First-principles data

compound & symmetry & case & method & volume [Å³ per atom] & measured \\
\hline
Mn$_2$(CO$_3$)(SO$_3$) & Pmc2$_1$, No. 26 & - & r2SCAN+U & 11.3 & - \\
LiCu3Se3 & C2/m & - & r2SCAN+rVV10 & 18.6 & - \\
copper tetraborate & Cmcm, No. 63 & - & DFT (r2SCAN) & 7.4 & - \\
Heusler Co$_2$VGa & - & - & DFT (r2SCAN) & 11.7 & volume 12.08 Å³/atom (diffraction) \\
NiPdIn$_2$ & C2/m, No. 12 & - & DFT (r2SCAN) & 17.8 & - \\
trivanadium heptoxide & P2$_1$/m, No. 11 & - & r2SCAN+rVV10 & 12.2 & - \\
Li$_7$Sn & R$\bar{3}$m, No. 166 & - & DFT (PBE) & 18.8 & - \\
CsZn2InF6 & Fm-3m & - & hybrid DFT (HSE06) & 14.8 & - \\
BaCoN & Pnma & - & DFT (r2SCAN) & 20.8 & - \\
SrB$_6$O$_4$N$_4$ & C2, No. 5 & - & DFT (r2SCAN) & 10.6 & - \\
monoclinic copper(II) fluoride & - & - & DFT (r2SCAN) & 11.5 & volume 11.45 Å³/atom (diffraction) \\
Zr$_4$Mn$_5$Co$_7$Ir$_4$ & I$\bar{4}$, No. 82 & - & DFT (r2SCAN) & 14.6 & - \\
La2CrTcO8 & P-1 & - & PBE+U & 13.5 & - \\
BaPd$_4$Ge$_4$ & I422, No. 97 & - & DFT (r2SCAN) & 20.3 & - \\
Np$_4$Se$_7$S$_3$ & Pm, No. 6 & - & r2SCAN+rVV10 & 22.2 & - \\
Li$_2$CuW$_2$O$_8$ & P$\bar{1}$, No. 2 & - & DFT (r2SCAN) & 10.7 & volume 10.64 Å³/atom (diffraction) \\
Co$_2$F$_7$ & C222$_1$, No. 20 & - & r2SCAN+U & 11.8 & - \\
chalcopyrite silver aluminum selenide & I$\bar{4}$2d, No. 122 & - & r2SCAN+rVV10 & 24.3 & volume 23.83 Å³/atom (diffraction) \\
Li3CuSiO4 & Fmm2 & - & DFT (r2SCAN) & 9.4 & - \\
AgGaSeS & P21/c & - & DFT (PBE) & 24.4 & - \\
calcium hexafluorosilicate & R$\bar{3}$, No. 148 & - & hybrid DFT (HSE06) & 15.1 & - \\
cesium perchlorate & I4$_1$/amd, No. 141 & - & hybrid DFT (HSE06) & 19.5 & CsClO4 (F-43m): volume 21.01 Å³/atom (diffraction) \\
K3Os2Ta2O13 & I4/mmm & - & DFT (r2SCAN) & 12.3 & - \\
Sn$_2$SbP & P4/nmm, No. 129 & no spin & DFT (r2SCAN) & 26.3 & - \\